According to r²SCAN+rVV10, Ba2CaBeO4 (P21/c) has a bulk elastic modulus of 83 GPa. According to r2SCAN meta-GGA, Sc2Se (Pnma) has an average volume per atom of 20.5 A^3/atom. At the r2SCAN meta-GGA level, Zn$_{3}$AgCu$_{2}$ (Immm, no. 71) shows a net spin moment of 0.00 μB per atom. According to r2SCAN meta-GGA, the C2CaO6Sr (010) surface (Pmc21) has an E$_{vac}$ − E$_{VBM}$ of 5.94 eV. According to DFT (PBEsol), AlRhMg (Imm2, no. 44) has an E$_{f}$ of -0.59 eV atom⁻¹. According to HSE06 hybrid DFT, nickel orthotellurate (Ni$_{3}$TeO$_{6}$) (Ia$\bar{3}$, no. 206) has a calculated minimum direct band gap of 3.15 eV. In experiments on Ni3TeO6 (R3), the optical gap is 2.6 eV (roughly, the onset of strong interband transitions, at 4.2 and 300 K, from optical transmittance, on a single crystal). At the r2SCAN meta-GGA level, Hg$_{2}$AgBa$_{2}$RbSe$_{2}$S$_{2}$F$_{2}$ (C2/m, no. 12) shows an E$_{f}$ of -1.75 eV atom⁻¹. At the r²SCAN+U level, ScNiMg$_{5}$LiO$_{8}$ (P4/mmm, no. 123) shows a shear elastic modulus of 125 GPa and a Young's modulus E of 301 GPa. According to r²SCANh, Ga16AlSn7O39F (Pm) has an E$_{f}$ of -2.01 eV atom⁻¹. At the RPBE level, AlGaPt$_{2}$ (100) (P2$_{1}$, no. 4) shows a ΔE_O (RPBE) of 0.64 eV, a ΔE_CO* (RPBE) of -0.97 eV and a RPBE ΔΔE_ads (O − CO) of 1.61 eV. According to r2SCAN meta-GGA, ReCo3Ni2 (P-62m) has a largest atomic magnetic moment of 1.87 Bohr magnetons, a magnetization of 1.04 T, a modulus of the electron spin polarization P(E$_{F}$) of 46 % and an energy by which FM order is favored over the best competing order of 9 meV per magnetic atom. At the r2SCAN meta-GGA level, Ni$_{2}$BaP$_{4}$ (013) (Cccm, no. 66) (spin-restricted) shows a work function of 3.78 eV. According to r²SCAN+rVV10, RbCs$_{3}$H$_{2}$ (R$\bar{3}$m, no. 166) has an E$_{f}$ of -0.14 eV atom⁻¹. At the r²SCAN+rVV10 level, Cu$_{3}$La (010) (Cmcm, no. 63) shows a work function of 3.38 eV. At the r2SCAN meta-GGA level, Be$_{27}$TeS$_{26}$ (F$\bar{4}$3m, no. 216) shows an average volume per atom of 14.8 A^3/atom. According to r²SCAN+rVV10, against HSE06's band edges, substitutional Sb on the Te site in SmKTe$_{2}$ (R$\bar{3}$m, no. 166) (remark: 4f levels left out) has a dopant acceptor level above the VBM of 0.70 eV and a trap depth of the deepest defect level, relative to the nearest band edge of 0.70 eV. According to r²SCAN+U, W$_{7}$PoO$_{24}$ (P1, no. 1) has an average volume per atom of 13.2 A^3/atom. At the r2SCAN meta-GGA level, Ni$_{2}$AgO$_{4}$ (P2/m, no. 10) shows a shear elastic modulus of 38 GPa and a Young's modulus E of 99 GPa. According to vdW-DF-cx, Ba$_{2}$As (R$\bar{3}$m, no. 166) has a mass density of 3.86 g/cm³ and a total DOS at the Fermi energy of 0.612 per eV per atom. At the r2SCAN meta-GGA level, LiPr2SbO6 (P21/c) (remark: 4f moments left out) shows a net spin moment of 0.00 μB per atom. At the r2SCAN meta-GGA level, Zn$_{2}$Mn$_{2}$RbCsAs$_{4}$ (C222, no. 21) shows a largest atomic magnetic moment of 3.89 Bohr magnetons, a magnetization of 0.37 T, a modulus of the electron spin polarization P(E$_{F}$) of 100 % and an energy by which FM order is favored over the best competing order of 27.4 meV per magnetic atom. At the r2SCAN meta-GGA level, Co$_{5}$FeHf$_{2}$B$_{2}$ (P4/mbm, no. 127) shows a largest atomic magnetic moment of 3.13 Bohr magnetons, a magnetization of 0.72 T, a modulus of the electron spin polarization P(E$_{F}$) of 89 % and an energy by which FM order is favored over the best competing order of 28 meV per magnetic atom. At the r2SCAN meta-GGA level, Sc$_{6}$GeN$_{5}$ (P4mm, no. 99) (spin-restricted) shows an E$_{f}$ of -1.77 eV atom⁻¹. At the r2SCAN meta-GGA level, pyrite-type rhodium diselenide shows an average volume per atom of 18.4 A^3/atom. Measurements on it find a volume of 17.84 Å³/atom (diffraction).